Simulation summary

formula, space group, system, theory, remark, average volume per atom [Å³/atom], experimental value
Se (selenium), P3₁21, -, r2SCAN+D3(BJ), doubtful: it relaxed to a cell whose proportions differ from the given one's by over 8%, 27.1, volume 27.26 Å³/atom (diffraction)
FeCo₇, P6̄m2, -, SevenNet-l3i5 (machine-learned potential), -, 10.8, -
HfMoTi2O8, P422, -, MACE-MPA-0 (machine-learned potential), -, 10.6, -
fcc cobalt, -, under biaxial strain of +2.4% in the (001) plane, PET-OMat-S (machine-learned potential), -, 11.1, unstrained Co (Fm-3m): volume 11.13 Å³/atom (diffraction)
GaScO₃, Cm, -, DFT (PBEsol), -, 11.2, -
PtCu₃Al₆, Pm, -, DFT (PBEsol), -, 14.9, -
ZrSi₄C₅, P3m1, -, GFN1-xTB (tight binding), -, 12.4, -
ordered GeS₀.₂₅Se₀.₇₅, Pm, uniaxial [010] strain of -1%, rev-vdW-DF2, -, 22.9, -
Cu₃VO₄ (copper(I) vanadate), I4̄2m, uniaxial [100] strain of +3%, DFT (PBE), -, 11.9, -
TiSiO₄ (titanium orthosilicate), P2, uniaxial [010] strain of +0.75%, rigid-ion Morse (force field), -, 15.7, -
Sc4Te3, R-3m, -, DFT-LDA, -, 24.3, -
Rb₂CaSnBr₆, P4/mmm, -, DFT (PBE), -, 39.2, -
TiNbCo4, Pmma, +0.8% biaxial strain in the (010) plane, PET-OMat-S (machine-learned potential), -, 12.6, -
SiSbBr, P3m1, -, DFT-LDA, -, 25.4, -
WMoS2Se2, P-6m2, +0.75% uniaxial strain along [1-100], PBE+D3(BJ), -, 18.6, -
CsPbCl₃ (cesium lead chloride), R3m, under biaxial strain of +1% in the (0001) plane, DFT (PBEsol), -, 35.5, unstrained CsPbCl3 (Pm-3m): volume 35.22 Å³/atom (diffraction)
NaMnVF6, P42nm, +0.5% biaxial strain in the (001) plane, r2SCAN meta-GGA, -, 12.7, -
MgHg₂SeTe₂, P3m1, -, DFT (PBE), -, 33.8, -
ordered In₀.₅Ga₀.₅As, P3m1, under biaxial strain of +0.75% in the (112̄0) plane, DFT (PBEsol), -, 25.8, -
ordered Ta₀.₅Nb₀.₅Co₃, P6̄m2, -, SCAN, -, 11.5, -
α-CdSO4, Pmn21, -1.5% biaxial strain in the (001) plane, DFT (PBE), -, 12.9, unstrained CdSO4 (Pmn21): volume 12.12 Å³/atom (diffraction)
ordered In₀.₅Ga₀.₅Sb, Pmmn, -, DFT (PBEsol), -, 29.9, -
Fe5Co, P-3m1, -, MACE-MPA-0 (machine-learned potential), -, 11.8, -
ordered Ta₀.₅Nb₀.₅P, C2, -, DFT (PBEsol), -, 15.5, -
RbOs2S6, Fd-3m, -, MACE-MPA-0 (machine-learned potential), -, 23.5, -
MgH₂ (magnesium hydride), P4₂/mnm, P = 16 GPa, PBE+D3(BJ), -, 7.9, -
CdGeNP, P3m1, -, PET-OMat-S (machine-learned potential), -, 18.8, -
KHfPBr2, P-6m2, -, PET-MAD-S 1.6 (machine-learned potential), -, 30.8, -
Mg₄Ni₃, C2/m, -, DFT (PBEsol), -, 15.8, -
HfSSe, P3m1, -, PBE+D3(BJ), -, 22.9, -
ordered ZnS₀.₅Te₀.₅, R3m, -, DFT (PBE), -, 25.0, -
orthorhombic cobalt diantimonide, -, uniaxial [010] strain of -1%, PET-MAD-S 1.6 (machine-learned potential), -, 20.1, -